DFT results

With rev-vdW-DF2, we obtain for ordered InSe0.625S0.375 (space group Cm) an average volume per atom of 28.9 Å^3/atom.

Calculations on the (10-11) surface plane of Co-Pt compound Co7Pt6 (space group R-3m) (d_slab = 4.0 Å) with MEAM (force field) yield a surface energy γ of 1.21 J m-2.

Calculations on scandium zinc gallium germanide (Sc3ZnGa3Ge2) (space group P-62m) with PET-OMat-S (machine-learned potential) yield a Hill-averaged shear modulus G_H of 34.04 GPa, a VRH Young's modulus of 89.09 GPa, an elastic stiffness c11 of 125.6 GPa, an elastic stiffness c12 of 73.02 GPa, an elastic stiffness c13 of 38.60 GPa and an elastic stiffness c33 of 146.5 GPa.

Calculations on barium manganese nitride (Ba3MnN3) (space group P63/m) with r²SCAN+SOC yield a density of states within about 0.4 eV of the Fermi energy of 0.430 states/eV per atom, a largest on-site spin moment of 1.219 μ_B and a maximum absolute m_orb over all atomic sites of 0.013 μ_B.

With r²SCAN+SOC, we obtain for neutral interstitial Sr (Sr_i) in strontium iridium platinum germanide (Sr2IrPt3Ge4) (space group P-4m2) (30-atom host supercell, chemical potentials taken from the elemental phases) (remark: doubtful: it includes the strain energy of another functional's geometry) a formation enthalpy of 4.19 eV.

Calculations on the Rh-Co-Ni compound RhCo3Ni2 (space group Pm) with DFT (r2SCAN) yield a density of states within about 0.4 eV of the Fermi energy of 0.844 states/eV per atom, a degree of spin polarisation around E_F of -63.75 % and a largest on-site spin moment of 2.037 μ_B.

Calculations on the (110) surface plane of Ga (space group Cmcm) (d_slab = 10.5 Å) with DFT (LDA) yield a density of states within about 0.4 eV of the Fermi energy of 0.402 states/eV per atom.

Calculations on a neutral missing Sn atom (v_Sn) in lead tin sulfide (PbSnS2) (space group R-3m) (32-site supercell) with DFT (r2SCAN) yield a computed width of the largest electronic gap close to E_F of 0.319 eV and a computed occupied-unoccupied gap of 0.319 eV. Measurements on undoped PbSnS2 (Pnma) find an optical gap of 1.05 eV.

Calculations on the (100) surface plane of tin sulfide (SnS) (space group I4/m) (d_slab = 5.5 Å) with MS0 yield an ionization energy of 5.06 eV. Experiment gives SnS (Pnma) an ionisation energy of 4.71 eV (single crystal, (100) face, XPS valence band edge and secondary electron cutoff).

With r²SCAN-L, we obtain for a Sn substitutional on Ag (Sn_Ag) (site 1 of 2) in Ag3PS4 (space group Pmn21) (substitution level 1/12) (remark: doubtful: it includes the strain energy of another functional's geometry) a substitution energy of 0.79 eV.

Calculations on a Cu substitutional on Nb (Cu_Nb) in Cr3Si-type Nb3Si (substitution level 1/24) with DFT (r2SCAN) yield a density of states within about 0.4 eV of the Fermi energy of 0.834 states/eV per atom.

With DFT (r2SCAN), we obtain for neutral interstitial In (In_i) in gold indium antimonide (Au3In4Sb2) (space group P3m1) (36-atom host supercell, chemical potentials taken from the elemental phases) (remark: doubtful: the cell, or its vacuum, may be too small for this result) a formation enthalpy of 1.61 eV.

With DD-PBE0, we obtain for an In substitutional on Zn (In_Zn) in ZnCu2SiSe2Te2 (space group C2) (25% In-doped) a computed occupied-unoccupied gap of 0.000 eV.

Calculations on the Sc-Ag-Zn compound ScAgZn2 (space group Fm-3m) with HSE12s yield a density of states within about 0.2 eV of the Fermi energy of 0.315 states/eV per atom and a mean Fermi speed of 7.064 10⁵ m/s.

With DFT (r2SCAN), we obtain for pentlandite-type Co8FeS8 a density of states within about 0.4 eV of the Fermi energy of 0.460 states/eV per atom.

Calculations on the (100) surface plane of Mn-Ni-Cu compound MnNiCu2 (space group I-4m2) (d_slab = 3.6 Å) with r²SCAN+rVV10 yield a density of states within about 0.2 eV of the Fermi energy of 0.477 states/eV per atom and a largest on-site spin moment of 4.251 μ_B.

With DFT (PBEsol), we obtain for a N substitutional on O (N_O) in AuYOSe (space group Cmme) (substitution level 1/8) a computed width of the largest electronic gap close to E_F of 0.529 eV and a computed occupied-unoccupied gap of 0.000 eV.

Calculations on the Ta-W-Ru compound Ta5WRu6 (space group Immm) with optB86b-vdW yield a density of states within about 0.4 eV of the Fermi energy of 0.548 states/eV per atom.

With DFT (r2SCAN), we obtain for the (110) surface plane of ordered Nb2W0.5Mo2.5 (space group P4/mmm) (d_slab = 9.0 Å) an E_vac − E_F of 4.43 eV.

Calculations on hafnium tantalum antimonide (HfTa4Sb4) (space group I4/m) with PET-MAD-S 1.6 (machine-learned potential) yield an average volume per atom of 21.5 Å^3/atom.

With PET-MAD-S 1.6 (machine-learned potential), we obtain for the Hf-Pd-Al compound HfPd5Al (space group P4/mmm) a B_0 of 140 GPa.

Calculations on neutral Ti on the Ru site (Ti_Ru) in Ti-Ru-Rh-Zn compound TiRuRhZn (space group P4mm) (32-site supercell) with DFT (PBEsol) yield a density of states within about 0.4 eV of the Fermi energy of 0.470 states/eV per atom.

With DFT (LDA), we obtain for GaPTe2Se2 (space group P1) (remark: doubtful: it relaxed to a cell whose proportions differ from the given one's by over 8%) a m_h* (harmonic average over directions) of 0.238 m0.

Calculations on lithium iron carbide (LiFe3C) (space group Pm-3m) with DFT (PBEsol) yield a density of states within about 0.4 eV of the Fermi energy of 0.851 states/eV per atom, a degree of spin polarisation around E_F of -61.31 %, a Hill-averaged shear modulus G_H of 89.15 GPa, a VRH Young's modulus of 232.2 GPa, an elastic stiffness c11 of 380.4 GPa and an elastic stiffness c12 of 103.7 GPa.